Crystal & Space group & System & Theory & Remark & Result & experiment \\
\hline
ZnSnPAs & I212121 & - & PBEsol & - & conduction-band effective mass 0.03 m₀ & - \\
Ga$_{3}$Re & P4$_{2}$/mnm, #136 & - & PET-OMat-S (machine-learned potential) & - & cell volume per atom 19.0 Å3/atom & - \\
BGaNP & P3m1, #156 & - & rev-vdW-DF2 & - & density of states within about 0.2 eV of the Fermi energy 0.230 states/eV per atom & - \\
BiSbSeTe$_{2}$ & R3m, #160 & uniaxial strain ∥ [0001]: -2.4% & PBE+D3(BJ) & - & lattice parameter a 4.273 Å; unit-cell edge length c 28.68 Å; theoretical density 7.303 g/cc; mean nearest-neighbour (NN) spacing 3.017 Å; shortest bond length from Bi to its first coordination sphere 3.045 Å; distance from bismuth to the furthest atom in its first coordination sphere 3.059 Å & - \\
W3MoGe2Si6 & C2/m & - & PBE & - & calculated E$_{gap}$ 0.00 eV & - \\
AlGa$_{3}$In$_{2}$N$_{6}$ & Cm, #8 & -0.75% isotropic strain within the (100) plane & BLYP & doubtful & hole eff. mass (directional harmonic avg.) 0.403 m₀ & - \\
Co$_{2}$Nb & Fd$\bar{3}$m, #227 & +0.5% isotropic strain within the (111) plane & PBEsol & - & calculated E$_{gap}$ 0.00 eV & unstrained Co2Nb (MgCu2 type, Fd-3m): band gap = 0 eV (a metal, no gap) \\
LaCuNCl & R3m & - & PET-MAD-S 1.6 (machine-learned potential) & - & cell volume per atom 22.9 Å3/atom & - \\
CoO$_{2}$Zn & R$\bar{3}$m, #166 & R$\bar{3}$m before relaxation & rigid-ion Morse (force field) & - & cell volume per atom 9.3 Å3/atom & - \\
AuGaGeSe$_{4}$ & I$\bar{4}$, #82 & shear strain of +4.5% between the [001] and [100] directions & PBE & - & calculated minimum direct band gap 0.510 eV & - \\
SnWTe4 & P2/m & - & r2SCAN & - & theoretical density 7.334 g/cc; mean nearest-neighbour (NN) spacing 2.768 Å; lattice parameter a 6.542 Å; lattice parameter b 3.753 Å; unit-cell edge length c 7.515 Å; conventional unit cell angle β 94.04 deg & - \\
3C-SiC & F-43m & - & PBE+D3(BJ) & doubtful: it includes the strain energy of another functional's geometry & formation energy per atom -0.32 eV atom⁻¹ & formation enthalpy = -65.3 kJ/mol (β, cubic, 298 K) \\
CuMg$_{2}$O$_{4}$Zn & P4/mmm, #123 & - & PBEsol & - & density of states within about 0.2 eV of the Fermi energy 0.175 states/eV per atom & - \\
As$_{6}$B$_{5}$In & Amm2, #38 & - & LDA & - & formation energy per atom 0.61 eV atom⁻¹ & - \\
C$_{2}$HfSi & P6$_{3}$mc, #186 & +1.6% (0001) biaxial strain, out-of-plane dimension fixed & optB88-vdW & - & conduction-band effective mass 0.35 m₀ & - \\
Cd5SSe4 & R3m & - & rSCAN & - & cell volume per atom 28.2 Å3/atom & - \\
WC-type molybdenum monocarbide & - & - & PBEsol & - & cell volume per atom 10.1 Å3/atom & - \\
hexagonal diamond tin & P6$_{3}$/mmc, #194 & - & MACE-MPA-0 (machine-learned potential) & - & cell volume per atom 35.6 Å3/atom & Sn (I41/amd): volume = 27.05 Å³/atom (diffraction) \\
β-quartz silica & - & uniaxial strain ∥ [1$\bar{1}$00]: +1.5% & BKS (force field) & - & cell volume per atom 13.9 Å3/atom & unstrained SiO2 (P6222): volume = 13.23 Å³/atom (diffraction) \\
AgLiNbZr & Pmm2, #25 & +2% isotropic strain within the (100) plane & PBEsol+D3(BJ)-ATM & - & cell volume per atom 17.3 Å3/atom & - \\
S$_{2}$Se$_{2}$SnZr & - & two-dimensional (2D) nanosheet, in-plane strain: +2.4%, biaxial & LDA & - & density of states within about 0.2 eV of the Fermi energy 0.202 states/eV per atom & - \\
O$_{4}$SiSn & C2, #5 & - & HSE06@PBE & - & calculated E$_{gap}$ 4.66 eV & - \\
PtS$_{2}$Se$_{2}$Zr & - & two-dimensional (2D) nanosheet & PBEsol & doubtful & ionization potential 5.65 eV & - \\
GePdPtSi & Pm, #6 & - & r2SCAN & - & lattice parameter a 5.672 Å; lattice parameter b 3.599 Å; unit-cell edge length c 6.133 Å; theoretical density 10.67 g/cc; mean nearest-neighbour (NN) spacing 2.446 Å; conventional unit cell angle β 90.13 deg & - \\